First-principles data

magnesium nitride (Mg₃N₂) (Ia3̄, no. 206), manganese at the magnesium position, 1 of 24 replaced by HSE → computed maximum bandgap in the neighbourhood of the Fermi energy 2.031 eV, computed HOMO-LUMO energy gap ΔE_HL 2.031 eV, total spin magnetic moment of the cell 5 μB, maximum site-projected spin moment 4.112 μB; vs expt.: undoped Mg3N2 (Ia-3): band gap 2.8 eV
BeZnSe2 (P-4m2), neutral Zn vacancy, 32-atom cell by r2SCAN+D3(BJ) (remark: doubtful: the moment doesn't fit the electron count, so bands are partly filled on this k-mesh) → computed maximum bandgap in the neighbourhood of the Fermi energy 2.800 eV, computed HOMO-LUMO energy gap ΔE_HL 0.000 eV
Ba2YTaO6 (I4/m), Hf substituting for Y, 1 in 4 by HSE → computed maximum bandgap in the neighbourhood of the Fermi energy 4.717 eV, computed HOMO-LUMO energy gap ΔE_HL 0.000 eV; vs expt.: undoped Ba2YTaO6 (Fm-3m): band gap 4.6 eV (powder, diffuse reflectance)
ScLaGeO₅ (C2/c, no. 15) by DD-r2SCANH → computed maximum bandgap in the neighbourhood of the Fermi energy 6.898 eV, computed HOMO-LUMO energy gap ΔE_HL 6.898 eV
barium nickelate (BaNiO₃) (P6₃mc, no. 186) by HISS → computed maximum bandgap in the neighbourhood of the Fermi energy 4.013 eV, computed HOMO-LUMO energy gap ΔE_HL 4.013 eV
SrIr2P2 (P32) by r2SCAN+rVV10 → computed maximum bandgap in the neighbourhood of the Fermi energy 0.402 eV, computed HOMO-LUMO energy gap ΔE_HL 0.402 eV
TlSbP₂S₆ (P2₁, no. 4) by HSEsol → computed maximum bandgap in the neighbourhood of the Fermi energy 2.980 eV, computed HOMO-LUMO energy gap ΔE_HL 2.980 eV; vs expt.: band gap 2.34 eV (powder, diffuse reflectance)
Al₂Ga₄PAs₅ (Pm, no. 6) by AM05 → computed maximum bandgap in the neighbourhood of the Fermi energy 1.192 eV, computed HOMO-LUMO energy gap ΔE_HL 1.192 eV
Ag6Mo2O7F3Cl (P3m1) by GW (G0W0@r2SCAN) → computed maximum bandgap in the neighbourhood of the Fermi energy 2.907 eV, computed HOMO-LUMO energy gap ΔE_HL 2.907 eV
Rb2NaZrOF5 (I4mm) by DD-r2SCANH → computed maximum bandgap in the neighbourhood of the Fermi energy 9.525 eV, computed HOMO-LUMO energy gap ΔE_HL 9.525 eV
cesium copper fluoride Cs₃CuF₆ (P1̄, no. 2), neutral fluorine monovacancy (site 3 of 3), 30-site supercell by HSE (remark: doubtful) → computed maximum bandgap in the neighbourhood of the Fermi energy 2.439 eV
lanthanum niobate (LaNbO₄) (I4₁/a, no. 88), arsenic at the niobium position, doped with 25% arsenic by DD-r2SCANH → computed maximum bandgap in the neighbourhood of the Fermi energy 6.877 eV, computed HOMO-LUMO energy gap ΔE_HL 6.877 eV; vs expt.: LaNbO4 (C2/c): optical gap 4.35 eV (from a fit that allows for excitons, at an unstated temperature, by diffuse reflectance, on a powder)
ScAl3N4 (Amm2), C substituting for N (next to 4 Al), 1 in 32 by HSE → computed maximum bandgap in the neighbourhood of the Fermi energy 1.863 eV, computed HOMO-LUMO energy gap ΔE_HL 1.664 eV, total spin magnetic moment of the cell 1 μB, maximum site-projected spin moment 0.463 μB
pyrochlore Mn₂Sc₂O₇, yttrium at the scandium position, 1 of 8 replaced by HSE → computed maximum bandgap in the neighbourhood of the Fermi energy 2.911 eV, computed HOMO-LUMO energy gap ΔE_HL 2.911 eV, total spin magnetic moment of the cell 24 μB, maximum site-projected spin moment 2.791 μB
intermetallic Na₂Li₂CaBi₂ (R3̄m, no. 166), lanthanum at the calcium position, doped with 25% lanthanum by GGA-PBEsol → computed maximum bandgap in the neighbourhood of the Fermi energy 0.441 eV, computed HOMO-LUMO energy gap ΔE_HL 0.000 eV
HgAcO₆I (P312, no. 149), neutral interstitial hydrogen, 27-site supercell by HSE → computed maximum bandgap in the neighbourhood of the Fermi energy 1.653 eV, computed HOMO-LUMO energy gap ΔE_HL 1.221 eV, total spin magnetic moment of the cell 1 μB, maximum site-projected spin moment 0.193 μB